| compound | space group | theory | mean atomic volume [Å^3/atom] | measured |
|---|---|---|---|---|
| defect chalcopyrite HgIn<sub>2</sub>Se<sub>4</sub> | - | r2SCAN+rVV10 | 28.6 | volume 28.00 Å³/atom (diffraction) |
| orthorhombic AsCd<sub>3</sub>Cl<sub>3</sub> | Pnma, #62 | r2SCAN+rVV10 | 26.7 | volume 26.93 Å³/atom (diffraction) |
| tetragonal SnTeZr | P4/nmm, #129 | r2SCAN+rVV10 | 24.2 | - |
| cubic AlFe<sub>4</sub>Y | F-43m, #216 | DFT (r2SCAN) | 15.0 | - |
| orthorhombic B<sub>4</sub>La<sub>5</sub>N<sub>9</sub> | Pbcm, #57 | DFT (r2SCAN) | 13.2 | - |
| HgSnS3 | P21/m | DFT (r2SCAN) | 24.4 | - |
| monoclinic AlCuSTe | Cc, #9 | r2SCAN+rVV10 | 22.2 | - |
| tetragonal Al<sub>4</sub>Fe<sub>8</sub>Y | I4/mmm, #139 | DFT (r2SCAN) | 14.0 | - |